1. NbVMo [I4mm]: DFT-PBEsol product of resistivity and electron mean free path, averaged over directions 6.190 10⁻¹⁶ Ω m², ρλ perpendicular to the c-axis 5.601 10⁻¹⁶ Ω m², product of resistivity and electron mean free path along the c direction 7.841 10⁻¹⁶ Ω m², ν_VRH 0.399, polycrystalline longitudinal sound velocity 5.626 km/s, S-wave velocity of the polycrystalline material 2.308 km/s; vs measured: NbVMo (alloy, Im-3m): Poisson's ratio = 0.375 (Hill average of constants from in-situ neutron diffraction)
2. molybdenum, (001)-plane biaxial strain: +1.6%: DFT (r2SCAN) volume per atom 16 Å3/atom; vs measured: unstrained Mo (Im-3m): volume = 15.58 Å³/atom (diffraction)
3. tetragonal lanthanum vanadate [I41/amd]: hybrid DFT (HSE06) calculated bandgap 4.5 eV; vs measured: LaVO4 (monoclinic monazite, P21/c): band gap = 3.5 eV (powder)
4. A15 Ta3Sb: rev-vdW-DF2 calculated bandgap 0.0 eV; vs measured: band gap = 0 eV (a metal, no gap)
5. NbSiAs [P4/nmm]: DFT (r2SCAN) (remark: doubtful: the k-mesh, or the interpolation on it, may be too coarse) ρph(300 K) in the ab plane 36.48 μΩ cm, c-axis electron-phonon resistivity at 300 K 52.83 μΩ cm, dimensionless electron–phonon coupling λel-ph 0.155, electronic mean free path ℓ at 300 K 13.92 nm; vs measured: resistivity = 410 μΩ cm (300 K)
6. B3 N2 P1 [I-4m2]: DFT-PBEsol polycrystalline shear modulus in the Voigt-Reuss-Hill approximation 253.9 GPa, E_VRH 582.3 GPa, C11 615.1 GPa, C12 50.64 GPa, C13 143.5 GPa
7. YZnPb [F-43m]: DFT-PBEsol mass density 8.188 g/cc, average nearest-neighbor distance ⟨dNN⟩ 2.877 angstrom, unit cell dimension a 6.644 angstrom, mean Zn-site bond distance (CN = 8) 2.877 angstrom
8. moissanite-6H (silicon carbide), ε_[0001] = +1.5%, uniaxial: PBE0@PBE calculated bandgap 3.5 eV; vs measured: unstrained SiC (6H, P63mc): band gap = 3.0 eV (indirect)
9. ordered Ta0.5Nb0.5W [Pmmm], in the unit cell of TaW2Mo: PET-OMAD-S (machine-learned potential) (remark: without LO-TO splitting) maximum zone-center phonon frequency (no LO-TO splitting) 263 cm⁻¹
10. Bi1 Rb1 S2 [R-3m]: PET-MAD-S 1.6 (machine-learned potential) directionally averaged lattice thermal conductivity κL at 300 K 1.354 W/(m·K), lattice thermal conductivity κ⊥ (normal to c) at 300 K 1.479 W/(m·K), c-axis lattice thermal conductivity at 300 K 1.104 W/(m·K), mean phonon thermal conductivity κph at 300 K, excluding phonon-isotope scattering 1.355 W/(m·K)
11. Au1 Ge1 Sc1 [P63mc], at 10 GPa: DFT-PBE volume per atom 17 Å3/atom; vs measured: Au1 Ge1 Sc1 (P63mc) at ambient pressure: volume = 18.34 Å³/atom (diffraction)
12. chalcopyrite copper gallium telluride: LAK me* 0.09 m_0
13. Pd2Cd3 [P-3m1], on the lattice of Pd2In3: WC calculated bandgap 0.0 eV
14. Ru2RhAg [P3m1]: DFT-PBE formation energy 0.2 eV per atom
15. B6 Nb1 Ta2 [R-3m]: DFT-PBEsol formation energy -0.7 eV per atom
16. cubic lutetium dihydride, (001)-plane biaxial strain: +1.5%: DFT (r2SCAN) lowest zone-center optical phonon frequency (negative if imaginary) 949.7 cm⁻¹, ρph(300 K) in the ab plane 14.58 μΩ cm, c-axis electron-phonon resistivity at 300 K 15.00 μΩ cm, dimensionless electron–phonon coupling λel-ph 0.343, electronic mean free path ℓ at 300 K 9.659 nm; vs measured: unstrained LuH2 (cubic fluorite, Fm-3m): resistivity = 9.3 μΩ cm (295 K, four-probe resistivity)